Computed values

Rb2TlPO4 in #44
functional: AM05
calculated smallest direct gap: 3.884 eV

Cs3TaO2S2 in #44
functional: r2SCAN+D3(BJ)
remark: without LO-TO splitting
highest zone-center phonon: 854 cm-1

Mo8CrW in #2
functional: PBEsol
calculated band gap: 0.00 eV

Sc2Pd2ZnAu in Amm2
functional: PBEsol
remark: without LO-TO splitting
highest zone-center phonon: 259 cm-1

AuPS2 in #6, -1% biaxial strain in the (100) plane
functional: HSE06+D3
lattice constant a: 5.537 Å
lattice constant b: 3.183 Å
lattice constant c: 5.485 Å
density: 5.347 g/cm³
mean distance to the nearest neighbour: 2.097 Å
shortest distance from P to its first shell of neighbours: 1.991 Å

Sn6STe5 in #164, -3% biaxial strain in the (10-10) plane
functional: r²SCAN
volume: 30.0 Å³/atom

wurtzite CdTe in #186
functional: PBEsol
volume: 34.3 Å³/atom
lab value: CdTe (F-43m): volume = 34.01 Å³/atom (diffraction)

Ba2La2O2S3 in #12
functional: LDA
hole mass (harmonic mean over directions): 1.760 m_e

Sr2CuAl in #160, on the lattice of Sr2PtAl
functional: HSE06
calculated band gap: 0.00 eV

Si3N2O3 in #63
functional: HSE06
remark: doubtful: it relaxed to a cell whose proportions differ from the given one's by over 8%
calculated smallest direct gap: 4.971 eV
hole mass (harmonic mean over directions): 0.979 m_e
shear modulus (Hill average): 126.4 GPa
Young's modulus (Hill average): 318.5 GPa
Poisson's ratio (Hill average): 0.259
longitudinal speed of sound in a polycrystal: 10.27 km/s

ScSnTe in #129, +0.5% biaxial strain in the (001) plane
functional: PBEsol
density of states within about 0.2 eV of the Fermi level: 0.515 states/eV per atom
energy relative to the unstrained cell: 0.628 meV/atom
mean in-plane stress, positive in tension: 0.752 GPa

CaAg3Ga2 in Cmmm
functional: PBEsol
bulk modulus: 80 GPa

YAuGe in #186
functional: RPA@r2SCAN
remark: doubtful: it includes the strain energy of another functional's geometry
formation energy: -0.88 eV/atom

LaHfP2 in #166
functional: r²SCAN
resistivity times mean free path, ρλ (in the basal plane): 15.81 10⁻¹⁶ Ω m²
resistivity times mean free path, ρλ (along c): 17.03 10⁻¹⁶ Ω m²

K2Tl3InBr6 in C2
functional: PBEsol
volume: 35.1 Å³/atom

NaInAs2O7 in #5
functional: HSE06+BSE
refractive index at 589 nm with excitons: 1.874

YPdCd4 in #216
functional: r2SCAN-L
volume: 21.6 Å³/atom

InAl5P6 in #21
functional: PET-OMat-S+D3(BJ) (machine-learned potential)
volume: 21.0 Å³/atom

ordered In0.2Al0.8Sb0.8P0.2 in #8
functional: LDA
remark: doubtful: it includes the strain energy of another functional's geometry
formation energy: -0.19 eV/atom

Ta3W2Cu in #123
functional: WC
density of states within about 0.2 eV of the Fermi level: 0.945 states/eV per atom

GeTe in #31
functional: rVV10
remark: without LO-TO splitting
highest zone-center phonon: 140 cm-1
lab value: GeTe (rhombohedral, R3m): highest zone-centre phonon = 122 cm⁻¹ (A1 mode, Raman)

ordered AgSbSe0.5S2.5 in #8
functional: mBEEF
formation energy: 0.01 eV/atom

PdGeSi in I4mm
functional: vdW-DF-cx
volume: 15.8 Å³/atom

Ge4S7Te in R3m
functional: PET-MAD-S 1.6 (machine-learned potential)
lowest optical phonon at the zone centre (negative if imaginary): 72.96 cm⁻¹